WC gives wurtzite AlP (biaxial ε_∥ = -1.2%, (11-20) plane) a hole mass (harmonic mean over directions) of 0.498 m_e, an energy relative to the unstrained cell of 3.111 meV/atom and a mean in-plane stress, positive in tension of -2.010 GPa.

PW91 gives Zr2Ti2Hf3Si5 (No. 5) (at 4.5 GPa) a theoretical band gap of 0.00 eV.

WC gives Sr2ZrTiO6 (No. 225) a volume of 12.9 Å³ per atom.

In the lab, BaBr2 (Pnma) shows a = 8.276, b = 4.956, c = 9.919 Å (diffraction, on the paper's own axes). In the lab, BaBr2 (orthorhombic, Pnma) at ambient pressure shows a density of 4.781 g/cm³ (298 K). DFT (PBEsol) gives PbCl2-type BaBr2 (at 2 GPa) a lattice constant a of 7.953 Å, a lattice constant b of 4.802 Å, a lattice constant c of 9.691 Å, a density of 5.333 g/cm³, a mean distance to the nearest neighbour of 3.185 Å and a shortest distance from Ba to its first shell of neighbours of 3.122 Å.

AM05 gives MgZn2O3 (No. 36) a formation energy of -1.94 eV per atom.

DFT (PBE) gives CeRhIn5 (No. 123) a net magnetic moment of 0.12 μB per atom.

HSE06@PBE gives Ge4SSe7 (No. 5) (biaxial ε_∥ = +0.5%, (010) plane) a theoretical smallest direct gap of 2.752 eV.

DFT (r2SCAN) gives In2GaSb3 (No. 9) (biaxial ε_∥ = +1%, (010) plane) a longest distance from Sb to its first shell of neighbours of 2.855 Å and a strain normal to the (010) plane of -0.608 %.

Experiment gives Mn2Sb (P4/nmm) a saturation moment per atom of 0.633 μB. DFT (PBEsol) gives Mn2Sb (No. 129) (remark: not the ground state) a net magnetic moment of 1.67 μB per atom.

PBE+D3(BJ) predicts that NbSSe (No. 160) has a density of states within about 0.2 eV of the Fermi level of 0.887 states/eV per atom and a mean Fermi velocity of 2.314 10⁵ m/s.

DFT (PBE) predicts that YPdGaO4 (I4mm) has a volume of 13.6 Å³ per atom.

As measured, Ta3Au (Pm-3n) has a volume of 17.78 Å³/atom (diffraction). DFT (PBEsol) gives A15 Ta3Au (No. 223) a volume of 17.3 Å³ per atom.

mBJ predicts that rutile-type ZnF2 (ε_[100] = -0.8%, uniaxial) has a mean electron effective mass of 0.57 electron masses.

Measurements on MgCu2SiSe4 (Pmn21) find a volume of 21.98 Å³/atom (293 K, diffraction). DFT (r2SCAN) gives MgCu2SiSe4 (No. 31) a volume of 21.9 Å³ per atom.

WC gives BaPbZr2O6 (No. 38) (biaxial ε_∥ = +2.4%, (001) plane) a theoretical band gap of 3.10 eV.

PET-OMat-S (machine-learned potential) predicts that Ti2HfCN2 (Immm) has a lowest optical phonon at the zone centre (negative if imaginary) of 176.2 cm⁻¹.

Experimentally, unstrained BaTiO3 (tetragonal, P4mm) has a smallest direct gap of 3.13 eV (single crystal, 298 K, from k^2 extrapolation, optical absorption edge). HSE06+D3(BJ)-ATM predicts that hexagonal BaTiO3 (ε_[1-100] = +2%, uniaxial) has a theoretical smallest direct gap of 3.212 eV.

DFT (PBEsol) gives Ga6PAs2Sb3 (P3m1) a volume of 25.1 Å³ per atom.

AM05 gives zinc-blende SnGe (at 4.5 GPa) a density of states at the Fermi level of 0.019 states/eV per atom.

DFT (PBE) predicts that La4O4SSe (No. 10) (biaxial ε_∥ = +2.4%, (001) plane) has a volume of 21.2 Å³ per atom.

When unstrained FeAsS (P21/c) is measured, the band gap is 0.78 eV. rSCAN predicts that arsenopyrite (FeAsS) (under +6.75% shear between [100] and [010]) has a theoretical smallest direct gap of 0.991 eV.

DFT (PBE) gives TaNb2VO10 (No. 6) (ε_[010] = +1.2%, uniaxial) a volume of 13.9 Å³ per atom.

r2SCAN+rVV10 gives Sr2ZrRuO6 (No. 123) (remark: doubtful) a net magnetic moment of 0.22 μB per atom.

As measured, GeO2 (P3121) has a size of the birefringence of 0.04 (hexagonal). DFT (PBEsol) predicts that α-quartz GeO2 (remark: doubtful) has a birefringence (extraordinary less ordinary index) of 0.031.